crystal & symmetry & method & atomic volume [Å3/atom] & measured \\
\hline
AsPSiZn & I212121 & LDA & 19.8 & - \\
La2Ti2O7 (lanthanum dititanate) & C2/m & r²SCAN+rVV10 & 16.3 & La2Ti2O7 (P21): volume 12.65 Å³/atom (diffraction) \\
CdCs4F8Fe & Cmmm & HSE06 & 20.8 & - \\
FeGeMn & Pmmn & PBEsol & 12.6 & - \\